Computed values

Compound; Symmetry; System; Theory; Theoretical band gap [eV]; observed
SnGeSi₄; Imm2, #44; pressurized to 0.5 GPa; HSE06; 0.87; -
greenockite (CdS); -; +3% equibiaxial strain in (0001); mBJ; 2.58; unstrained CdS (P63mc): band gap = 2.41 eV
gallium aluminum telluride (GaAl₂Te₃); C2/m, #12; -; RS-DDH+SOC; 1.98; -
cobalt hafnium silicide (Co₂HfSi₂); I4/mmm, #139; +3% equibiaxial strain in (100); LDA; 0.00; -
barium silver gold oxide (Ba₂AgAuO₄); C2/m, #12; at the lattice parameters of Sr₂AgAuO₄; vdW-DF; 0.93; -
Ba₂SiS₄; Ama2, #40; -; DD-RSH-CAM; 4.90; -
Ba3MoO6; R-3; -; evGW0@r2SCAN; 4.24; -
GeSn3O8; Pmmm; -; HSE06; 2.65; -
CdI2-type HfS₂; -; -3% [11-20] uniaxial strain; HSE06+D3(BJ); 1.58; unstrained HfS2 (P-3m1): band gap = 1.96 eV (indirect)
MgZnO2; R3m; at 4 GPa; HSE06; 3.35; MgZnO2 (alloy, P63mc): band gap = 4.5 eV (film)
MnFeCoSn; Pmmm; -; OFR2; 0.00; -
AgInSe2; P3m1; -; HISS; 0.00; AgInSe2 (I-42d): band gap = 1.24 eV (single crystal, 80 K, optical absorption edge)
Mo-Rh-Pt compound MoRh₂Pt; Cmmm, #65; -; GAM; 0.00; -
MgHg2Zn3S6; P3m1; at 2 GPa; DD-RSH-CAM; 2.42; -
ordered Zr₀.₇₅Ti₀.₂₅F₂; R3m, #160; -; rVV10; 1.32; -
layered perovskite Sr₂Nb₂O₇; Cmc2₁, #36; -; HISS; 4.92; band gap = 3.9 eV (layered perovskite)
ZnSiN₂; I-42d, #122; -; HSE06; 4.60; -
RbScZnBr₃Cl₃; P1, #1; -; HSE06; 4.51; -
bismuth gallium selenide (Bi₃GaSe₆); R3m, #160; -; HSE06+D3(BJ); 0.37; -
Rb2P3N3; Fmmm; -; M11; 4.97; -
wurtzite InP; P6₃mc, #186; shear strain of +3% between the [11-20] and [0001] directions; HLE16; 1.20; InP (P63mc): band gap = 1.42 eV (nanostructure, 300 K, photoluminescence)
RbGaH4; F-43m; -0.5% biaxial strain in the (111) plane; PBEsol; 4.54; -
MgO; Fm-3m; -; HSE06; 6.63; band gap = 7.5 eV (cubic)
MAX-phase Zr₂InN; -; -1% equibiaxial strain in (11-20); vdW-DF3-opt2; 0.00; -
C₄BiSbO₆; Cm, #8; -; GW (G0W0@HSE06); 4.43; -
Rb2AuBr; R-3m; on the lattice of Rb2AuCl; HSE06; 3.33; -
cesium lead fluoride (CsPb₂F₅); I4/mmm, #139; under uniaxial strain of +1.6% in the [100] direction, other dimensions fixed; PBEsol; 3.58; -
Si2GeO6; Cc; -; LDA; 4.77; -
Be₂CdSSe₂; Cmc2₁, #36; -; HSE06; 3.60; -
ordered Mg₀.₂₅Hg₀.₂₅Zn₀.₅Te; I-42m, #121; -; AK13; 1.94; -
NaGaGeSe₄; I-4, #82; -; LDA; 1.80; -
Ta2WSnSe8; P3m1; -; HSE06; 0.00; -